tetrairon nitride (#221) by PW91 → DOS near EF (about ±0.2 eV) 1.033 states/eV per atom, spin polarization P close to the Fermi level -14.03 %, maximum site-projected spin moment 2.899 Bohr magnetons [experiment: ordered moment 3 μB (for Fe, corner site, approximate)]
MgZn2S3 (P3m1) by DFT (PBEsol) → unit cell dimension a 3.850 angstrom, c-axis length 18.98 angstrom, calculated density 3.426 g/cm³, mean nearest-neighbour (NN) spacing 2.344 angstrom
FeCoNi2 (#25) by DFT (PBEsol) → atomic volume 11 Å³/atom
Pt2Si3 (P63/mmc), -2.25% biaxial strain in the (0001) plane, other dimensions held by DFT (PBE) → DOS near EF (about ±0.2 eV) 0.288 states/eV per atom, strain energy per atom 19.86 meV atom⁻¹, average in-plane stress (tensile positive) -9.222 GPa
MoSSe, 2D sheet by r2SCAN meta-GGA (remark: doubtful) → conduction band minimum below the vacuum level 4.6 eV
SiSn (#51), -2.4% biaxial strain in the (001) plane, other dimensions held by DFT (PBEsol) → strain energy per atom 15.15 meV atom⁻¹, average in-plane stress (tensile positive) -3.824 GPa
sodium peroxide (#71) by optB86b-vdW → hole effective mass (harmonic mean over directions) 2.927 m_e
Tl2CO3 (C2/m), +4.5% biaxial strain in the (010) plane by AM05 → electron band mass 0.84 m_e
TaVS5 (Pm), at 10 GPa by DFT-LDA → unit cell dimension a 4.487 angstrom, unit-cell edge length b 3.283 angstrom, c-axis length 7.383 angstrom, calculated density 5.989 g/cm³, mean nearest-neighbour (NN) spacing 2.240 angstrom, d_min(S–first shell) 2.142 angstrom
InGaTe2 (#23) by DFT (PBEsol) → unit cell dimension a 6.829 angstrom, unit-cell edge length b 8.106 angstrom, c-axis length 8.150 angstrom, calculated density 6.474 g/cm³, mean nearest-neighbour (NN) spacing 2.861 angstrom
cadmium telluride, +0.5% uniaxial strain along [111] by DFT (PBEsol) (remark: without LO-TO splitting) → ω_max(Γ) 141 cm⁻¹ [experiment: unstrained CdTe (F-43m): highest zone-centre phonon 141 cm⁻¹ (Raman scattering)]
MoWO6 (#99) by DFT-LDA → atomic volume 14 Å³/atom
Ti2NbVN4 (C2/m) by DFT (PBEsol) → theoretical bandgap 0.0 eV
CaCdZn6S8 (#111) by SevenNet-0 (machine-learned potential) → ΔHf -0.9 eV per atom
PbZnSSe (#160) by DFT-LDA → electron band mass 0.27 m_e
Sn2GeSi (#156), +3% uniaxial strain along [0001] by GFN1-xTB (tight binding) → strain energy per atom 6.146 meV atom⁻¹, axial stress under uniaxial loading (tensile positive) 2.108 GPa
GdInPb (#194) by DFT (PBE) → magnetization M 2.4 Bohr magnetons per atom
manganese telluride (#194) by optB88-vdW (remark: doubtful: it relaxed to a cell whose proportions differ from the given one's by over 8%) → atomic volume 24 Å³/atom [experiment: MnTe (Fm-3m): volume 26.73 Å³/atom (diffraction)]
In2TeS (#69), +2.4% shear strain between [100] and [010] by MACE-MPA-0 (machine-learned potential) → strain energy per atom 0.088 meV atom⁻¹, shear stress component 0.059 GPa
V2NiGaN (#123), on the lattice of Mn2NiGaN by DFT (PBEsol) → theoretical bandgap 0.0 eV
HfZrTaNb2N5 (Imm2) by r2SCAN meta-GGA → unit cell dimension a 3.142 angstrom, unit-cell edge length b 4.429 angstrom, c-axis length 16.03 angstrom, calculated density 10.52 g/cm³, mean nearest-neighbour (NN) spacing 2.202 angstrom, d_min(N–first shell) 2.177 angstrom
Ga4AsSb3 (#65) by r2SCAN meta-GGA → ΔHf 0.2 eV per atom
SnSi5 (#36) by DFT-LDA (remark: doubtful: the gap is so narrow that the bands may be inverted) → hole effective mass (harmonic mean over directions) 0.287 m_e
monoclinic hafnium oxide (#14), +2% uniaxial strain along [010] by DFT (PBE) → electron band mass 1.25 m_e